DFT results

1. FeCa$_2$O$_3$ in P-3m1, #164: r²SCAN+U D$_{calc}$ 4.11 g/cm3, energy relative to the most stable decomposition products 39 meV per atom
2. MnO in P-6m2, start: HSE06: G0W0@HSE06 HSE06+G0W0 band gap 3.64 eV, smallest direct QP gap between same-spin bands from one-shot GW on HSE06 3.73 eV, exchange splitting of the conduction band minimum from G0W0 on top of HSE06 0.00 eV, valence band edge spin splitting (HSE06+G0W0) 0.00 eV; vs lab value: MnO (Fm-3m): band gap = 3.6 eV
3. CuCsF$_4$ in P4/nmm, #129: r²SCAN maximum on-site magnetic moment 1.07 μB, volume magnetization μ$_{0M}$ 0.00 T, FM stabilisation energy against the most favourable competing order -279 meV per magnetic atom
4. Mn4Co4NiSn in R3m: PBE magnetic moment per atom 1.80 Bohr magnetons per atom
5. Li2CdGeS4 in Pmn21: HSE06 calculated energy gap 3.46 eV; vs lab value: band gap = 3.05 eV (powder, diffuse reflectance)
6. Ag2BeO2 in Ibam, no. 72: HSE06 calculated E$_g$ (direct) 2.81 eV
7. ZnLiPS$_4$ in I-4, #82: HSE06 calculated energy gap 3.85 eV; vs lab value: band gap = 3.38 eV (powder, optical gap)
8. BeLiPO$_4$ in I-4, #82: PBE magnetic moment per atom 0.00 Bohr magnetons per atom
9. CuIrS3 in P3m1: r²SCAN E$_f$ -0.41 eV per atom
10. MnLa$_3$As$_3$O in R3m, #160: r²SCAN E$_f$ -1.89 eV per atom
11. IrS$_2$ in Pbcn, #60: r²SCAN E$_f$ -0.41 eV per atom; vs lab value: IrS2 (Pnma): formation enthalpy = -138 kJ/mol
12. C$_2$P$_8$S$_8$ in P-1, #2: r²SCAN+D4 magnetic moment per atom 0.00 Bohr magnetons per atom
13. CsNbMo2Te3 in P21/m: r²SCAN+rVV10 D$_{calc}$ 6.35 g/cm3, energy relative to the most stable decomposition products 11 meV per atom, cohesive energy 4.50 eV per atom
14. TmIr3B3 in P63/m, no. 176: PBE (remark: 4f moments left out) magnetic moment per atom 0.00 Bohr magnetons per atom
15. VCsO$_3$ in Pbcm, #57: PBE volume 22.9 Å³ per atom; vs lab value: volume = 19.11 Å³/atom (diffraction)
16. Pb$_{15}$Nb$_2$Se$_3$ in P-6m2, #187: r²SCAN D$_{calc}$ 10.28 g/cm3, energy relative to the most stable decomposition products 28 meV per atom, cohesive energy 3.37 eV per atom, Fermi-level density of states 0.48 per eV per atom
17. Mn$_3$AsTe$_2$ in R-3m, #166: r²SCAN maximum on-site magnetic moment 4.28 μB, volume magnetization μ$_{0M}$ 0.36 T, modulus of the electron spin polarization P(E$_F$) 76 %, FM stabilisation energy against the most favourable competing order -55 meV per magnetic atom
18. HfBeO$_3$ in R-3c, #167: r²SCAN K$_0$ 222 GPa
19. SmRu3B2 in P6/mmm, no. 191: PBE shear modulus 104.6 GPa, Young's modulus (Y) 271 GPa
20. RbPbCl3 in P63: HSE06 calculated energy gap 5.03 eV
21. Ca2Mn2CoSi3 in P4/nmm: r²SCAN volume 17.8 Å³ per atom
22. Pd$_2$HgF$_6$ in R3, #146: HSE06 calculated E$_g$ (direct) 3.17 eV, D$_{calc}$ 6.08 g/cm3
23. RhBa$_2$H$_5$ in Pmn2$_1$, #31: r²SCAN magnetic moment per atom 0.00 Bohr magnetons per atom
24. C$_6$H$_6$NBr$_3$ in P2$_1$/m, #11: r²SCAN+D4 D$_{calc}$ 2.48 g/cm3, energy relative to the most stable decomposition products 183 meV per atom